DFT results

According to DFT-LDA, a (110) slab of full-Heusler Co₂FeGe (4.0 Å film) has a computed band gap of 0.00 eV.
At the r²SCAN+rVV10 level, a two-dimensional structure of 1T-VTe₂ (space group P-3m1, no. 164) (4 layers) shows a computed band gap of 0.00 eV.
According to HSEsol, Sn₃Ge₄Si₃ (space group Cm, no. 8) (remark: doubtful: the step to a band edge, which was taken from another method's bands, may not hold here) has a computed band gap of 0.00 eV.
At the r²SCAN+D3(BJ) level, a sheet of TaS2 (space group R-3m) (2 layers) shows a computed band gap of 0.00 eV.
According to HSE06@PBE, a (100) slab of In₂AlP₂As (space group Imm2, no. 44) (4.2 Å film) has a computed band gap of 2.59 eV.
According to PBE+D3(BJ), a sheet of BiSc3SeTe5 (space group Cm) (1 layer) has a computed band gap of 0.65 eV.
According to DFT (PBE), the (001) surface of ZnSnO3 (space group C2/m) (17.4 Å film) has a computed band gap of 1.43 eV. Measurements on ZnSnO3 (phase not stated) find a band gap of 3.5 eV (1e+20 carriers per cm³).
According to DFT (PBEsol), a (10-10) slab of NaSrAs (space group P-62m, no. 189) (6.7 Å film) has a computed band gap of 0.31 eV.
According to hybrid DFT (HSE06), HgZnSnSe4 (space group I-4) has a computed band gap of 1.58 eV.
According to DFT (r2SCAN), a (001) slab of TiPt₈ (space group I4/mmm, no. 139) (5.9 Å film) has a computed band gap of 0.00 eV.
According to DFT-LDA, pyrite-type CuSe₂ has a computed band gap of 0.00 eV. As measured, it has a band gap of 0 eV (a metal, no gap).
At the DFT (PBE) level, a (110) slab of NaNO₂ (space group Imm2, no. 44) (15.2 Å film) shows a computed band gap of 2.35 eV. Experiment gives bulk NaNO2 (Imm2) an optical gap of 3.22 eV (77 K, optical absorption onset).
At the DFT (r2SCAN) level, a (110) slab of Mo₆C₅ (space group C2/m, no. 12) (13.2 Å film) shows a computed band gap of 0.00 eV.
At the r²SCANh level, zinc-blende ZnTe shows a computed band gap of 2.49 eV. Experiment gives ZnTe (F-43m) a band gap of 2.26 eV (cubic, 300 K).
At the DFT-LDA level, a (001)-oriented slab of In (about 11 Å thick, with Sn for the outermost In) shows a computed band gap of 0.00 eV.
At the HSE06@PBE level, a two-dimensional structure of alpha-MoO₃ (1 layer) shows a computed band gap of 3.24 eV. Measurements on bulk MoO3 (Pnma) find an optical gap of 3.05 eV.
At the HSE06@PBE level, LaSiGeTaO₈ (space group I-4m2, no. 119) shows a computed band gap of 5.07 eV.
According to HSE06@PBE, the (11-20) surface of Cd2SSe (space group P3m1) (8.6 Å film) has a computed band gap of 2.48 eV.
According to HSEsol, Al₆PAs₅ (space group Pm, no. 6) has a computed band gap of 1.94 eV.
At the r²SCAN+rVV10 level, a (100) slab of TiNiSi₂ (space group Pmn2₁, no. 31) (5.7 Å film) shows a computed band gap of 0.00 eV.
According to optB88-vdW, beta-Si₃N₄ (space group P6₃/m, no. 176) has a computed band gap of 4.29 eV. Experimentally, Si3N4 (amorphous) has a band gap of 5.0 eV (stoichiometric).
At the HSE06@PBE level, beta-Ge₃N₄ (space group P6₃/m, no. 176) shows a computed band gap of 3.60 eV.
According to hybrid DFT (HSE06), Y₄HfZrO₁₀ (space group Amm2, no. 38) has a computed band gap of 5.83 eV.
According to HSE06@PBE, a (10-10) slab of wurtzite AlP (16.6 Å film) has a computed band gap of 2.56 eV. Measurements on bulk AlP (F-43m) find a band gap of 2.5 eV (0 K).